HSE gives ZnK4As2 in R-3m a calculated bandgap energy of 1.43 eV.
HSE predicts that NiLuO3 in P21/c has a calculated bandgap energy of 1.82 eV.
r²SCAN predicts that ε-Hf3N2 has a calculated bandgap energy of 0.00 eV.
HSE predicts that rock-salt AgF in Fm-3m has a calculated bandgap energy of 1.49 eV. Measurements on it find a band gap of 2.8 eV.
r2SCAN+rVV10 gives In2Te2S in Imm2 a calculated bandgap energy of 1.46 eV.
r2SCAN+rVV10 gives BeNa3H5 in I4/mcm a calculated bandgap energy of 4.37 eV.
r²SCAN predicts that NbGa4O8 in C2/m has a calculated bandgap energy of 0.33 eV.
r2SCAN+rVV10 predicts that CoC6O2N6H8 in C2/m has a calculated bandgap energy of 1.49 eV.
HSE06+D3 predicts that ZnErCsTe3 in Cmcm (remark: 4f levels left out) has a calculated bandgap energy of 1.95 eV. As measured, it has a band gap of 2.12 eV (approximate value).
HSE predicts that Mg3P2 in P-3m1 has a calculated bandgap energy of 1.86 eV. Experiment gives Mg3P2 (Ia-3) a band gap of 1.6 eV (approximate value).
HSE gives NaGe3P3 in Pmc21 a calculated bandgap energy of 1.80 eV. As measured, it has an optical gap of 2.06 eV (at an unstated temperature, by diffuse reflectance).
r2SCAN+rVV10 predicts that Ba5As2O2 in Ima2 has a calculated bandgap energy of 1.33 eV.
GW (G0W0 from r2SCAN) predicts that CdNa2Cl4 in Pbam has a calculated bandgap energy of 6.52 eV.
r²SCAN predicts that Cu2LaKAs2 in P-3m1 has a calculated bandgap energy of 0.00 eV.
G0W0 with spin-orbit coupling gives Li6Zr2O7 in C2/c a calculated bandgap energy of 6.65 eV.
HSE predicts that elpasolite Rb2KGaF6 in Fm-3m has a calculated bandgap energy of 8.46 eV.